SevenNet-l3i5 (machine-learned potential) predicts that orthorhombic ruthenium zinc silicide (Ru$_{3}$Zn$_{2}$Si) (Cmmm) has a formation enthalpy of -0.19 eV per atom.

PET-MAD-S 1.6 (machine-learned potential) gives rhombohedral ZnCN$_{2}$ (R$\bar{3}$m) a V/N of 10.6 Å^3/atom. Experiment gives ZnCN2 (I-42d) a volume of 13.16 Å³/atom (293 K, diffraction).